compound; space group; case; method; mean atomic volume [Å³/atom]; observed
Cu2CdSnO4; P-3m1; -; MACE-MPA-0 (machine-learned potential); 15.0; -
CuAl2-type Zr2Ni; -; (100) biaxial strain, ε = -1.5%; DFT-PBEsol; 17.5; unstrained Zr2Ni (I4/mcm): volume = 18.32 Å³/atom (diffraction)
ordered Hf1.5Ti1.5N2; R32; at 4 gigapascals; PET-OMat-S (machine-learned potential); 12.4; -
Sn2Cd4Se3Te3; P3m1; -; DFT (LDA); 32.5; -
ordered Si0.5Ge0.5; R3m; -; MACE-MPA-0 (machine-learned potential); 21.8; -
WO3; Pm-3m; -2% biaxial strain in the (110) plane; DFT-PBE; 13.7; unstrained WO3 (P21/c): volume = 13.22 Å³/atom (diffraction)
millerite (NiS); -; -; DFT (LDA); 12.8; volume = 13.96 Å³/atom (diffraction)
CuBiO2; R-3m; -; DFT-PBE; 13.6; -
MoPtS4; P-3m1; +2% uniaxial strain along [0001]; PBE+D3(BJ); 17.8; -
ordered In0.5Ga0.5P; P4/mmm; -; DFT-r2SCAN; 20.4; -
TaVO5; P2/m; -; PBEsol+U; 11.2; TaVO5 (Pnma): volume = 16.19 Å³/atom (diffraction)
MoReS2Te2; P3m1; -; rev-vdW-DF2; 21.4; -